Calculated properties

Crystal, Symmetry, System, Method, Remark, Result, experiment
NiClBr⁺ → NiBr⁺ + Cl (gas phase), -, -, ωB97M-V//ωB97X-D3(BJ), not checked against measurements; a ground state's spin is unsure, ΔE_diss(0 K) 1.91 eV, -
"hydroxylated α-cristobalite SiO₂(101) (4.9 OH/nm², single silanols)", -, "etch step (*O)3GeF + HF(g) + H2O(g) → (*O)2GeF2 + *OH + H2O(g) (HF breaking the Ge-O back bond, with H2O as the proton's relay; Ge in place of the reacting Si atom), 1.63 nm² cell", RPBE//r²SCAN+rVV10, not checked against measurements, total adsorption energy of the two co-adsorbed reactants (negative for exothermic adsorption) -0.78 eV; ΔEr for the most favorable site identified (isolated reactants → isolated products) 0.05 eV; E(adsorbed products) − E(separated reactants) 0.24 eV, -
gaseous Zn(OH)(hfac)⁺, -, "doublet, cation of: (hexafluoroacetylacetonato)(hydroxo)zinc", ωB97X-D3(BJ), -, Zn partial atomic charge (Hirshfeld) 0.70 e; OH group charge (Hirshfeld) -0.24 e; Hirshfeld charge on the hexafluoroacetylacetonato ligand 0.54 e; integrated spin density on the Zn atom (Hirshfeld partitioning) 0.01; spin population (Hirshfeld) of the hydroxido ligand 0.01; Hirshfeld spin population on the hexafluoroacetylacetonato ligand 0.99, -
adsorbate-free Mo(110), -, "surface Mo atom (bonded to H and 10 Mo; level with the adsorbate-free surface's top heavy atom; one of 2 alike) beside reacted SiH3(NiPr2) (split into C6H16NSi (on Mo) and H (on Mo)), coverage 0.89 per nm²", r²SCAN on r²SCAN+rVV10 geometries, other products may be lower, "ground-state partial charge on Mo from Bader analysis 0.10 e; Bader charge on Mo in the core-hole state, including the charge of the hole -0.34 e; CLS_max − CLS_min for Mo 3d5/2 over like atoms (initial state) 0.06 eV", -
Mo3P, I-42m, -, rev-vdW-DF2, -, nearest-neighbor Mo-Mo distance 2.563 angstrom; shortest Mo-P interatomic distance 2.438 angstrom, -
the gas-phase dissociation HfCl(NMe2)2⁺ → HfCl(NMe2)⁺ + NMe2, -, -, ωB97M-V//ωB97X-D3(BJ), not checked against measurements, ΔE_diss(0 K) 4.47 eV, -
glassy InGaZnO₄, -, "Zn atom (with a share of the trapped electrons; neighbours O at 1.97, 2.01 and 2.14 Å; nearest metal Ga at 2.49 Å; 1.62 Å from the defect) at an O vacancy holding one H (charge -1; as H on metal; the missing O was bonded to 2 Ga and 1 Zn; nearest metals Ga at 1.6 Å, Zn at 1.6 Å, Ga at 1.9 Å, Zn at 3.6 Å and Ga at 3.8 Å)", r2SCAN, "not checked against measurements; a learned potential made the glass; metals trap two of the electrons, and in HSE06 such forms are almost never as stable as charge +1; includes a lasting rearrangement of the glass; without the cell's charged background, about 0.2 eV higher per unit of positive charge; with the core hole its sign may differ", "ΔEB(Zn 1s, initial state) with respect to the pristine-film Zn average 0.59 eV; change in the atom's initial-state Zn 1s binding energy on introducing the defect 0.24 eV", -
VF₂, P4₂/mnm, -, rev-vdW-DF2, has imaginary modes; open d shells are described poorly without a U, average volume per atom 12.4 A^3/atom, volume 12.44 Å³/atom (diffraction)